DFT results

- triclinic Co₃Ca₂O₈ (space group P-1): r2SCAN+U atomic volume 11.1 Å^3/atom
- orthorhombic MnCrSc (space group Amm2): PBEsol shear modulus 46 GPa, E-modulus 127 GPa
- cubic Ga₃Mn₂ (space group P4₁32): r²SCAN maximum magnetic moment on an individual atom 3.64 Bohr magnetons, saturation magnetisation μ_0M_s 0.00 T, abs((N_↑ − N_↓)/(N_↑ + N_↓)) at EF 0.00 %, energy change from FM to the most stable non-FM ordering -60 meV per magnetic atom
- orthorhombic BiInTi₆ (space group Amm2): r²SCAN volumetric mass density 6.85 g/cc, ΔE vs. competing phases 9 meV atom⁻¹, E_coh per atom 4.28 eV per atom, density of states at the Fermi energy 0.74 per eV per atom
- Mn6FeCo5 (space group Immm): r²SCAN shear modulus 105 GPa, E-modulus 261 GPa
- Mg3BN3 (space group P63/mmc): a fit to the RPA's screening (on r2SCAN's bands) inverse screening length 1.28 Å⁻¹
- orthorhombic Y₃C (space group Immm): rev-vdW-DF2 atomic volume 25.0 Å^3/atom
- trigonal magnesium thioaluminate (space group P-3m1), temperature: 300: HSE06+D3 c-axis κl at T = 300 K obtained by solving the BTE at the HSE06 level 3.84 W/(m·K)
- orthorhombic Be₂MgTe₃ (space group Cmc2₁), temperature: 900, bands: hse06, carriers: electrons, doping: 19: AMSET without the carriers' screening of phonons (r2SCAN's bands fitted to HSE06's, with spin-orbit coupling) AMSET thermopower at n = 10¹⁹ cm⁻³ and T = 900 K -520 uV/K, AMSET power factor at 900 K and optimal electron doping 44.9 μW/(cm K²), maximum n-type power factor along the best axis at 900 K (AMSET) 50.3 μW/(cm K²), AMSET peak σS² along the most favourable axis divided by σS² along the least favourable axis at equal n-type doping and 900 K 1.5, ZT at optimal n-type doping (T = 900 K, assumed κL) 1.55
- rhombohedral Ta₂Zr₂C₃ (space group R-3m): r²SCAN ρel-ph (T = 300 K, lowest-resistivity direction) 18.49 μΩ·cm, ρ_max/ρ_min over crystal directions 1.09, phonon-limited resistivity at 77 K from the Ziman formula (r2SCAN) 1.66 μΩ·cm, r2SCAN relative temperature coefficient of the electron-phonon resistivity, d(ln ρ)/dT, at 300 K 0.478 % per K, Drude relaxation time at 300 K (r2SCAN) 16.3 fs, unscreened plasma frequency ωp from the r²SCAN functional 3.97 eV
- Sr2Sn (space group Pnma), temperature: 900, bands: hse06, doping: 20: Boltzmann transport at a constant relaxation time (r2SCAN's bands fitted to HSE06's, with spin-orbit coupling) Seebeck coefficient at 900 K and a hole concentration of 10²⁰ cm⁻³ in the constant relaxation time approximation 216 uV/K, transport effective mass of holes for p = 10²⁰ cm⁻³ at 900 K 1.03 mₑ, Fermi surface complexity factor at 900 K for a hole concentration of 10²⁰ cm⁻³ 0.7, maximum p-type power factor at 900 K (τ = 10 fs) 13.5 μW/(cm K²), best-axis power factor S²σ at optimal hole doping at 900 K for a relaxation time of 10 fs 28.8 μW/(cm K²), p-type power factor anisotropy at 900 K (best-axis peak over worst-axis value at the same doping) 21.7
- trigonal In₂Ni₂Sc (space group P-3m1): r2SCAN+rVV10 volumetric mass density 7.51 g/cc, ΔE vs. competing phases 20 meV atom⁻¹, E_coh per atom 4.27 eV per atom, density of states at the Fermi energy 0.33 per eV per atom
- CaZrAs2 (space group R-3m): r2SCAN+rVV10 volumetric mass density 5.11 g/cc, ΔE vs. competing phases -95 meV atom⁻¹, E_coh per atom 5.00 eV per atom, density of states at the Fermi energy 0.12 per eV per atom
- CeHg2Bi (space group P4/mmm): r²SCAN (remark: the magnetic order is undecided) maximum magnetic moment on an individual atom 1.04 Bohr magnetons, saturation magnetisation μ_0M_s 0.00 T, abs((N_↑ − N_↓)/(N_↑ + N_↓)) at EF 0.00 %
- Chevrel phase Mo₆LiSe₈ (space group R-3): r²SCAN calculated electronic band gap 0.00 eV; vs experiment: band gap = 0 eV (a metal, no gap)
- MgTiN2 (space group R-3m): r2SCANh calculated direct band gap 2.41 eV, volumetric mass density 4.29 g/cc, ΔE vs. competing phases -134 meV atom⁻¹
- pyrite-type CdSe₂, temperature: 300: PBEsol PBEsol phonon thermal conductivity in the c direction at 300 K from the Boltzmann transport equation 1.34 W/(m·K)
- monoclinic In₅S₇ (space group C2/m): r²SCAN magnetic moment per atom 0.00 μB per atom
- orthorhombic Sn₂Ca₅ (space group Cccm): r2SCAN, with independent particles extinction coefficient κ of the film at a wavelength of 193 nm 1.58, n (film, λ = 193 nm) 0.82
- orthorhombic MnNaK₂O₄ (space group Fddd): r2SCAN+U (remark: the magnetic order is undecided) maximum magnetic moment on an individual atom 1.54 Bohr magnetons, saturation magnetisation μ_0M_s 0.00 T, energy change from FM to the most stable non-FM ordering 0.0 meV per magnetic atom
- monoclinic Zn₂Ge₃O₈ (space group C2/m): HSE06, with r2SCAN's spin-orbit correction calculated energy gap of the photodiode's absorbing layer 4.16 eV
- chalcopyrite zinc tin arsenide: HSE06 calculated electronic band gap 0.76 eV; vs experiment: band gap = 0.7 eV (polycrystal, thermal gap from Arrhenius slope of high-temperature conductivity)
- trigonal ordered Mg₀.₁₂₅Zn₀.₈₇₅O (space group P3m1), temperature: 300: r²SCAN lattice contribution to the c-axis thermal conductivity at 300 K from Boltzmann transport theory at the r2SCAN level 32.14 W/(m·K)
- monoclinic Mg₃SeS₂ (space group Cc): strained cells' stresses (r2SCAN) longitudinal (P-wave) modulus fed into AMSET 84 GPa